Calculated properties

Crystal; Symmetry; Functional; Result; experimental value
rhombohedral BaNb(BO3)2; No. 148; r²SCAN; largest spin moment within a sphere 0.49 μB; -
tetragonal ScFeGe; No. 129; r²SCAN; largest spin moment within a sphere 2.87 μB; ScFeGe (hexagonal Fe2P-type, P-62m): ordered moment 0.53 μB (single crystal, for Fe, 4 K, single-crystal neutron diffraction)
FePd2Te6; C2/m; r2SCAN+rVV10; largest spin moment within a sphere 2.69 μB; -
orthorhombic NiPt3O6; No. 65; r2SCAN+U; largest spin moment within a sphere 1.73 μB; -
monoclinic Ag3MgF7; No. 12; r²SCAN; largest spin moment within a sphere 0.48 μB; -
monoclinic MnNi4Sb; No. 12; r²SCAN; largest spin moment within a sphere 3.55 μB; -
Tl2CuF8; C2/m; r2SCAN+U; largest spin moment within a sphere 0.81 μB; -
monoclinic MnV3O9; No. 15; r2SCAN+U; "largest spin moment within a sphere 3.29 μB; best other order less best altermagnet -8.6 meV per magnetic atom"; -
tetragonal Sr2Co2O5; No. 123; r2SCAN+U; largest spin moment within a sphere 2.82 μB; SrCoO2.5 (Ima2): ordered moment 3.12 μB (for Co, give or take 0.13, the larger of two, on the octahedral site, at 10 K, by neutron diffraction, on a powder)
GdCu4In; F-43m; r²SCAN; largest spin moment within a sphere 7.07 μB; ordered moment 6.9 μB (for Gd, 2 K, hot-neutron powder diffraction)
trigonal Ba3FeTc2O9; No. 164; r2SCAN+U; largest spin moment within a sphere 3.95 μB; -
monoclinic Mn4P3; No. 12; r²SCAN; largest spin moment within a sphere 3.23 μB; -
cubic LaMn3Rh4O12; No. 204; r2SCAN+U; largest spin moment within a sphere 3.38 μB; -
tetragonal Cu2MnSnTe4; No. 121; r2SCAN+rVV10; largest spin moment within a sphere 4.31 μB; -
orthorhombic V2P5; No. 62; r²SCAN; "largest spin moment within a sphere 0.33 μB; best other order less best altermagnet -1.0 meV per magnetic atom"; -
monoclinic Ba(VO)2(PO4)2; No. 14; r2SCAN+U; "largest spin moment within a sphere 0.72 μB; best other order less best altermagnet -1.9 meV per magnetic atom"; -